First-principles data

tetragonal chromium orthovanadate [P-42_1m] / PET-OMat-S (machine-learned potential) / average volume per atom 10.3 Å^3/atom; vs observed: CrVO4 (Cmcm): volume = 11.38 Å³/atom (diffraction)
monoclinic WRu3O8 [P2/m], +1.5% biaxial strain in the (001) plane / PET-MAD-S 1.6 (machine-learned potential) / average volume per atom 10.8 Å^3/atom
rhombohedral ordered Ga0.5Al0.5N [R3m], -1.5% uniaxial strain along [11-20] / PBEsol / average volume per atom 10.8 Å^3/atom
triclinic La2NiSiO6 [P-1] / SevenNet-l3i5 (machine-learned potential) / average volume per atom 11.4 Å^3/atom
MgCo6Ge6 [P6/mmm] / SevenNet-0 (machine-learned potential) / average volume per atom 13.2 Å^3/atom; vs observed: volume = 13.27 Å³/atom (diffraction)
tetragonal In2ScAlO6 [P4/mmm] / MACE-MPA-0 (machine-learned potential) / average volume per atom 12.0 Å^3/atom
rhombohedral CdHgSTe [R3m] / PET-OMat-S (machine-learned potential) / average volume per atom 31.6 Å^3/atom
Cs2AgScCl6 [Fm-3m] / r2SCAN / average volume per atom 28.7 Å^3/atom